First-principles data

Measurements on Ba3SnO (Pm-3m) find a volume of 32.34 Å³/atom (diffraction). At the PBEsol+D3(BJ) level, antiperovskite Ba3SnO (Pm-3m) shows an average volume per atom of 30 Å^3/atom.